First-principles data

Task: estimate the MACE-MPA-0 (machine-learned potential) result for SrGa2 in P6/mmm (+4.5% uniaxial strain along [1-100], other dimensions held).
Answer: lowest optical phonon at the zone centre (negative if imaginary) 79.37 cm⁻¹

Q: What does PBEsol+SOC give for GdZn$_5$ in P6/mmm, no. 191?
A: The density of states within about 0.2 eV of the Fermi level is 0.452 states/eV per atom, the largest spin moment on one atom is 6.749 μB and the largest orbital moment on one atom, in size is 0.107 μB.

Task: estimate the DFT (PBEsol) result for Mg$_2$CdGe$_4$O$_7$ in R3m, no. 160.
Answer: density of states within about 0.4 eV of the Fermi level 0.222 states/eV per atom

Q: What does DFT (PBEsol) give for LaIrAl in P-62m, no. 189?
A: The volume is 20.3 Å³ per atom.

Q: What does DFT (PBEsol) give for LiAlSe2 in R3m?
A: The volume is 22.8 Å³ per atom.

Q: What does mTASK give for Xe in Fm-3m, no. 225?
A: The mean electron mass is 0.47 electron masses.

Q: What does hybrid DFT (HSE06) give for Cs$_3$SF in Pm-3m, no. 221?
A: The density is 4.081 g/cm³, the mean distance to the nearest neighbour is 3.074 Å, the lattice constant a is 5.678 Å and the mean distance from the Cs site to its 2 nearest neighbours is 2.839 Å.

Task: estimate the WC result for Mn$_2$FeGaN in P4/mmm, no. 123 (remark: doubtful: it includes the strain energy of another functional's geometry).
Answer: energy of formation -0.31 eV per atom

Task: estimate the DFT (r2SCAN) result for Cs2RbTl3I6 in C2/m (-2.4% biaxial strain in the (001) plane).
Answer: volume 48.9 Å³ per atom

Task: estimate the DFT (PBEsol) result for MgZnSn in P6$_3$/mmc, no. 194.
Answer: lowest optical phonon at the zone centre (negative if imaginary) 49.42 cm⁻¹

Task: estimate the hybrid DFT (HSE06) result for langasite-type La$_3$Ga$_5$SnO$_{14}$ (-3% (0001) biaxial strain).
Answer: lattice constant a 8.032 Å, lattice constant c 5.280 Å, density 6.237 g/cm³, mean distance to the nearest neighbour 1.916 Å, shortest distance from Ga to its first shell of neighbours 1.804 Å and longest distance from Ga to its first shell of neighbours 1.855 Å
In the lab, unstrained La3Ga5SnO14 (P321) shows a = 8.251, c = 5.146 Å (diffraction).

Q: What does DFT (r2SCAN) give for ordered Si$_{0.5}$Ge$_{0.5}$ in Cm, no. 8 (at the lattice parameters of SiSn)?
A: The mean distance to the nearest neighbour is 2.543 Å and the mean distance from the Ge site to its 4 nearest neighbours is 2.625 Å.

Task: estimate the GAM result for Zr$_2$ScFe$_2$Cu in I4mm, no. 107 (+3.6% (110) biaxial strain).
Answer: density of states within about 0.4 eV of the Fermi level 0.870 states/eV per atom

Q: What does hybrid DFT (HSE06) give for Co$_5$Ni$_3$Pt$_2$ in Amm2, no. 38 (remark: doubtful: the cells may be in different spin or electronic states, so their differences needn't come from the stated change)?
A: The density of states within about 0.2 eV of the Fermi level is 0.319 states/eV per atom, the spin polarisation near the Fermi level is -31.76 % and the largest spin moment on one atom is 2.242 μB.

Task: estimate the MACE-MPA-0 (machine-learned potential) result for Sr2SnS3 in C2/c.
Answer: shear modulus (Hill average) 25.33 GPa, Young's modulus (Hill average) 63.51 GPa, Poisson's ratio (Hill average) 0.254, longitudinal speed of sound in a polycrystal 4.409 km/s, transverse speed of sound in a polycrystal 2.533 km/s and elastic Debye temperature 278.0 K

Task: estimate the DFT (PBEsol) result for Rh$_3$Cu$_7$ in Cm, no. 8.
Answer: energy of formation 0.06 eV per atom